* Mg3AsCl3 (Pm, No. 6): DD-RSH-CAM calculated smallest direct gap 3.531 eV
* C10H8 (P21/c): HSE06+D3(BJ) calculated smallest direct gap 4.059 eV; vs experimental value: band gap 5.0 eV (lower end of the quoted range of measured gaps)
* In6WO12 (R-3, No. 148), +0.8% (10-10) biaxial strain: hybrid DFT (HSE06) calculated smallest direct gap 3.717 eV, strain energy per atom 1.113 meV atom⁻¹, mean biaxial stress (tension positive) 2.047 GPa
* tetragonal CaTiO3 (I4/mcm), +2.25% shear strain between [100] and [001]: r2SCAN0 calculated smallest direct gap 4.909 eV; vs experimental value: unstrained CaTiO3 (orthorhombic perovskite, Pnma): smallest direct gap 3.5 eV (Gamma-Gamma, approximate)